Calculated properties

compound	symmetry	case	functional	remark	mean electron mass [m_e]	measured
AgCdAlTe3	Cm	-0.8% biaxial strain in the (001) plane	r²SCAN	-	0.13	-
orthorhombic AsInO3	No. 62	-	GAM	-	0.95	-
Si3GeC2	Cmc21	+0.5% uniaxial strain along [100]	HSE	-	0.29	-
CuV2O6	P-1	+2% uniaxial strain along [001]	HISS	doubtful	2.33	-
cubic SrTiO3	No. 221	-	r²SCAN	-	0.60	electron mass = 1.5 mₑ (a cyclotron mass, at a low temperature, by quantum oscillations, on electron-doped single crystals)
tetragonal AgZnNbO4 (silver zinc niobium oxide)	No. 82	ε_biax = +1.5% in the (001) plane	r²SCAN	-	0.61	-
InGeS3	C2/m	at 1.5 GPa	r2SCAN+D3(BJ)	-	0.31	-
monoclinic In2ZrSnF10 (indium zirconium tin fluoride)	No. 12	-	GGA-PBEsol	-	0.95	-